stishovite (silicon(IV) oxide)
functional: DFT (LDA)
calculated smallest direct gap: 5.516 eV
experiment: optical gap 8.75 eV (single crystal, 290 K, optical absorption threshold)

Sc2InAl3N6 [Pm]
functional: DFT-PBEsol
transverse speed of sound in a polycrystal: 5.435 km/s
elastic Debye temperature: 831.9 K

niobium diphosphide [C2/m], uniaxial [010] strain of +1.2%
functional: MS0
energy relative to the unstrained cell: 1.637 meV/atom
uniaxial stress, positive in tension: 2.891 GPa

Ag₃Ti [P6₃/mmc], -1% biaxial strain parallel to (0001)
functional: DFT (r2SCAN)
remark: doubtful
volume: 17.0 Å³/atom

Sr₂OS [R-3m]
functional: DFT-PBEsol
remark: without LO-TO splitting
highest zone-center phonon: 320 cm-1

Cd₆SeTe₅ [P-4m2]
functional: PET-OMat-S (machine-learned potential)
bulk modulus: 36 GPa

NbTi₃CN₃ [P4mm]
functional: hybrid DFT (HSE06)
lowest optical phonon at the zone centre (negative if imaginary): 168.2 cm⁻¹

BSi₂P [I-42d], pressure: 2 GPa
functional: DFT-PBEsol
calculated smallest direct gap: 0.195 eV

ZrMo2SiC4 [P3m1], +0.5% biaxial strain in the (10-10) plane
functional: DFT-PBEsol
lowest optical phonon at the zone centre (negative if imaginary): 82.71 cm⁻¹

CdCa₃O₄ [Pmmm], -1.5% biaxial strain parallel to (001)
functional: DFT (r2SCAN)
longest distance from O to its first shell of neighbours: 2.394 Å
strain normal to the (001) plane: 1.052 %

ordered MgSe₀.₅Te₀.₅ [P3m1]
functional: PBE0+SOC
volume: 29.9 Å³/atom

AgIn5 [P4/mmm]
functional: DFT (r2SCAN)
formation energy: 0.01 eV/atom

Cu₄ZnZr [F-43m]
functional: DFT-PBEsol
bulk modulus: 152 GPa

RuNb₂TaN₄ [P3m1]
functional: PET-MAD-S 1.6 (machine-learned potential)
volume: 10.8 Å³/atom

MoTiSi₄C₆ [Pmm2]
functional: DFT-PBEsol
remark: without LO-TO splitting
highest zone-center phonon: 859 cm-1

Al₅W [R-3c]
functional: DFT (r2SCAN)
resistivity from phonons at 300 K (in the basal plane): 18.36 μΩ cm
resistivity from phonons at 300 K (along c): 20.56 μΩ cm
electron-phonon coupling constant λ: 0.285
electrons' mean free path at 300 K: 11.97 nm

Ni₃CoS₄ [P-43m]
functional: BEEF-vdW
density of states within about 0.2 eV of the Fermi level: 0.789 states/eV per atom
spin polarisation near the Fermi level: 27.69 %
largest spin moment on one atom: 1.125 μB

potassium tantalum oxide [Pm-3m], uniaxial [110] strain of +1%
functional: ωB97X
calculated smallest direct gap: 9.031 eV
experiment: unstrained KTaO3 (Pm-3m): smallest direct gap 4.15 eV (295 K, spectroscopic ellipsometry)

ordered AlP₀.₂As₀.₆Sb₀.₂ [Imm2]
functional: PET-OMAD-S (machine-learned potential)
bulk modulus: 66 GPa

Ga₂Co₂LaB [P4/mmm], under +3.38% shear between [100] and [001]
functional: DFT (r2SCAN)
density of states within about 0.2 eV of the Fermi level: 0.407 states/eV per atom
spin polarisation near the Fermi level: 41.34 %
largest spin moment on one atom: 0.917 μB
energy relative to the unstrained cell: 4.778 meV/atom
shear stress: 2.991 GPa

ordered Ge₀.₁₂₅Si₀.₈₇₅ [Amm2]
functional: SCAN0
calculated band gap: 1.86 eV

AuAg₂Na₃F₆ [C2/m], +0.8% biaxial strain parallel to (001)
functional: DFT (r2SCAN)
longest distance from Ag to its first shell of neighbours: 2.072 Å
strain normal to the (001) plane: -0.375 %

AgZrMg [P6₃/mmc]
functional: LAK
formation energy: 0.04 eV/atom

Sn₂CuTi₆ [P-62m]
functional: MACE-MPA-0 (machine-learned potential)
elastic constant C44: 60.89 GPa
Poisson's ratio (Hill average): 0.349
longitudinal speed of sound in a polycrystal: 5.256 km/s
transverse speed of sound in a polycrystal: 2.528 km/s
elastic Debye temperature: 324.5 K

In2BiSb [P-4m2]
functional: DFT-PBEsol
volume: 36.2 Å³/atom

SnCaKRbO₄ [P2/m]
functional: hybrid DFT (HSE06)
calculated band gap: 3.78 eV

Pt3Au [P-6m2]
functional: DFT-PBEsol
formation energy: 0.05 eV/atom

ordered Mg₀.₂₅Zn₀.₇₅S [P-43m]
functional: hybrid DFT (HSE06)
formation energy: -1.09 eV/atom

ordered CaCuAs₀.₅Sb₀.₅ [P-6m2]
functional: DFT-PBEsol
lowest optical phonon at the zone centre (negative if imaginary): 50.66 cm⁻¹

Lu₄Ba₃O₉ [R32]
functional: MACE-MPA-0+D3(BJ) (machine-learned potential)
elastic constant C44: 45.35 GPa
Poisson's ratio (Hill average): 0.285
longitudinal speed of sound in a polycrystal: 4.846 km/s
transverse speed of sound in a polycrystal: 2.657 km/s
elastic Debye temperature: 349.5 K

ordered MgS₀.₅Te₀.₅ [R3m]
functional: DFT-PBEsol
remark: without LO-TO splitting
highest zone-center phonon: 345 cm-1

chalcopyrite silver aluminum disulfide
functional: MS2
volume: 21.0 Å³/atom
experiment: volume 20.80 Å³/atom (diffraction)